CaMgS$_{2}$ in Fd-3m, no. 227 by r²SCAN -> calculated band gap 3.15 eV
PbF4 in I4/mmm by HSE -> calculated band gap 3.68 eV
SrLaCuO$_{4}$ in I4mm, no. 107 by r²SCAN -> calculated band gap 0.68 eV
CoPt$_{4}$CuAl$_{2}$ in Amm2, no. 38 by GGA-PBEsol -> calculated band gap 0.00 eV
BaLuInO4 in Pnma by HSE -> calculated band gap 4.40 eV
LiAg2PO4 in I-4 by HSE -> calculated band gap 2.79 eV
CsBi$_{2}$F$_{7}$ in Pmmn, no. 59 by DD-r2SCANH with spin-orbit coupling -> calculated band gap 6.66 eV
Cu$_{4}$HfS$_{4}$ in P-42m, no. 111 by HSE06+D3 -> calculated band gap 2.25 eV
K$_{2}$PbP$_{4}$O$_{12}$ in I-4, no. 82 by r²SCAN -> calculated band gap 5.82 eV
RhPb$_{2}$ in I4/mcm, no. 140 by GGA-PBE -> calculated band gap 0.00 eV [experimental value: band gap 0 eV (C16, a metal, no gap)]
InAlCl$_{4}$ in I4$_{1}$/a, no. 88 by r2SCAN+rVV10 -> calculated band gap 4.23 eV
LiP (lithium monophosphide) in P2$_{1}$/c, no. 14 by r²SCAN -> calculated band gap 1.10 eV
RbPbF$_{3}$ (rubidium lead trifluoride) in R3c, no. 161 by DFT-LDA -> calculated band gap 3.82 eV
BaPdAs in P63/mmc by r²SCAN -> calculated band gap 0.00 eV
CsLaBe$_{4}$N$_{4}$ in P4/mcc, no. 124 by r2SCAN+rVV10 -> calculated band gap 1.53 eV
Cs$_{3}$RbH$_{4}$ in Im-3m, no. 229 by r2SCAN+rVV10 -> calculated band gap 2.64 eV
Li$_{2}$SnTeO$_{6}$ in Pnn2, no. 34 by HSE -> calculated band gap 4.28 eV [experimental value: band gap 4.0 eV]
CaCuOCl in Cmcm by HSE -> calculated band gap 3.61 eV
Zn$_{2}$TiO$_{4}$ (dizinc titanate) in Imma, no. 74 by HSE -> calculated band gap 3.16 eV [experimental value: Zn2TiO4 (cubic inverse spinel, Fd-3m): optical gap 3.44 eV (direct Tauc plot, phase assigned within multiphase powder, diffuse reflectance Tauc plot)]
IrSi in Cmcm by GGA-PBE -> calculated band gap 0.00 eV
fluorite-type platinum dialuminide by r²SCAN -> calculated band gap 0.00 eV [experimental value: band gap 0 eV (a metal, no gap)]
diamond cubic elemental tin by GGA-PBE -> calculated band gap 0.00 eV [experimental value: band gap 0 eV (at an unstated temperature)]
ZnSb$_{2}$O$_{4}$ (zinc antimonite) in Pbcn, no. 60 by HSE -> calculated band gap 3.43 eV
La$_{2}$PI$_{2}$ in P-3m1, no. 164 by vdW-DF3-opt2 -> calculated band gap 0.00 eV